{"compound": "MnCo2Pt", "space_group": "P4/mmm", "method": "HSE06", "density of electronic states g(E) within roughly 0.2 eV on either side of the Fermi level [states/eV per atom]": 0.288, "near-E_F spin polarization [%]": -46.64, "largest atomic spin magnetic moment [Bohr magnetons]": 4.159}
{"compound": "Bi2S2Se", "space_group": "Immm", "method": "r²SCAN+D4", "remark": "doubtful", "mean clamped-ion dielectric constant": 14.46, "polarization-averaged long-wavelength refractive index": 3.803}
{"compound": "B20 PtAl", "system": "uniaxial [111] strain of +2.4%", "method": "AM05", "density of electronic states g(E) within roughly 0.2 eV on either side of the Fermi level [states/eV per atom]": 0.206, "ΔE vs. the undeformed cell [meV/atom]": 5.165, "uniaxial normal stress (compression negative) [GPa]": 4.806}
{"compound": "LaPtIrGe2", "space_group": "I-4m2", "method": "HSE06", "density of electronic states g(E) within roughly 0.2 eV on either side of the Fermi level [states/eV per atom]": 0.402}
{"compound": "Ruddlesden-Popper distrontium titanate", "system": "strained +2.4% in shear between [110] and [001]", "observed": "unstrained Sr2TiO4 (I4/mmm): highest zone-centre phonon 578 cm⁻¹ (powder, Raman)", "method": "r²SCAN+D3(BJ)-ATM", "remark": "without LO-TO splitting", "highest-frequency Γ mode without LO–TO splitting [1/cm]": 569}
{"compound": "BaAg2PtAu", "space_group": "I4mm", "system": "same cell size and shape as BaMg2PtAu", "method": "r²SCAN", "calculated band gap [eV]": 0.0}
{"compound": "CdZrZnSn", "space_group": "Pmmm", "method": "HSE06", "calculated band gap [eV]": 0.0}
{"compound": "Be2Mg2STe3", "space_group": "Pmm2", "method": "HSE06", "lowest Γ-point phonon frequency excluding acoustic modes (imaginary reported as negative) [1/cm]": 41.36}
{"compound": "ZrNbVN3", "space_group": "Cm", "method": "GGA-PBEsol", "remark": "without LO-TO splitting", "highest-frequency Γ mode without LO–TO splitting [1/cm]": 654}
{"compound": "TaTi3C2", "space_group": "Pm", "method": "HSEsol", "density of electronic states g(E) within roughly 0.2 eV on either side of the Fermi level [states/eV per atom]": 0.467}
{"compound": "Ga5SbAs4", "space_group": "I-4m2", "method": "PET-MAD-S 1.6 (machine-learned potential)", "volume [Å3/atom]": 24}
{"compound": "MgSnPbTe3", "space_group": "Imm2", "method": "PET-OMAD-S (machine-learned potential)", "Hill shear modulus [GPa]": 20.90, "E_VRH [GPa]": 53.56, "ν_H": 0.281, "speed of sound (longitudinal, polycrystalline) [km/s]": 3.196, "speed of sound (shear waves, polycrystal) [km/s]": 1.764, "elastic Debye temperature θ_D [K]": 187.9}